First-principles data

| formula | symmetry | method | remark | result | lab value |
|---|---|---|---|---|---|
| Au2 Gd1 | P6₂22, #180 | r²SCAN | - | site magnetic moment (max.) 7.14 μ_B; saturation magnetization 1.32 T; magnitude of the spin polarisation P at the Fermi energy 2 %; energy of the lowest non-ferromagnetic order relative to the ferromagnetic state 17 meV per magnetic atom | - |
| LiCrVF6 | P-31c | r²SCAN | - | site magnetic moment (max.) 2.52 μ_B; saturation magnetization 0.72 T; energy of the lowest non-ferromagnetic order relative to the ferromagnetic state 9 meV per magnetic atom | - |
| F1 Mn1 Na1 O4 S1 | C2/c, #15 | r²SCAN | - | site magnetic moment (max.) 4.10 μ_B; saturation magnetization 0.00 T; energy of the lowest non-ferromagnetic order relative to the ferromagnetic state -21 meV per magnetic atom | - |
| L10 CoPd | - | r²SCAN | - | site magnetic moment (max.) 2.17 μ_B; saturation magnetization 1.06 T; magnitude of the spin polarisation P at the Fermi energy 64 %; energy of the lowest non-ferromagnetic order relative to the ferromagnetic state 72 meV per magnetic atom | CoPd (alloy, Fm-3m): ordered moment 2 μB (for Co, neutron diffuse scattering); CoPd (phase not stated): saturation moment per atom 1.16 μB |
| RbNiF3 | P63/mmc | r2SCAN+U | - | site magnetic moment (max.) 1.74 μ_B; saturation magnetization 0.00 T; energy of the lowest non-ferromagnetic order relative to the ferromagnetic state -33 meV per magnetic atom | RbNiF3 (6H, P63/mmc): saturation moment per atom 0.152 μB |
| Np2 O6 Sr1 | C2/c, #15 | r²SCAN | - | site magnetic moment (max.) 1.78 μ_B | - |
| Al1 Cr1 Zr1 | Cmcm, #63 | r²SCAN | - | site magnetic moment (max.) 2.94 μ_B; saturation magnetization 0.00 T; magnitude of the spin polarisation P at the Fermi energy 0.0 %; energy of the lowest non-ferromagnetic order relative to the ferromagnetic state -226 meV per magnetic atom | - |
| Co1 K2 O3 | C2/m, #12 | HSE | - | site magnetic moment (max.) 2.94 μ_B; saturation magnetization 0.00 T; energy of the lowest non-ferromagnetic order relative to the ferromagnetic state -317 meV per magnetic atom | - |
| Ca1 Eu2 H6 | P-62m, #189 | r2SCAN+rVV10 | - | site magnetic moment (max.) 6.58 μ_B; saturation magnetization 1.44 T; energy of the lowest non-ferromagnetic order relative to the ferromagnetic state 3 meV per magnetic atom | - |
| Fe2 O5 P1 | P-1, #2 | r2SCAN+U | the magnetic order is undecided | site magnetic moment (max.) 4.00 μ_B; saturation magnetization 0.52 T; energy of the lowest non-ferromagnetic order relative to the ferromagnetic state -0.1 meV per magnetic atom | Fe2 O5 P1 (Pnma): ordered moment 4.22 μB (for Fe, the larger of two iron sites, at 12.1 K) |
| NaBa2N | P63/mmc | r²SCAN | - | site magnetic moment (max.) 0.01 μ_B; saturation magnetization 0.01 T; magnitude of the spin polarisation P at the Fermi energy 2 % | - |
| Ni1 O3 V1 | Pnma, #62 | r2SCAN+rVV10 | - | site magnetic moment (max.) 1.56 μ_B; saturation magnetization 0.00 T; energy of the lowest non-ferromagnetic order relative to the ferromagnetic state -26.8 meV per magnetic atom | - |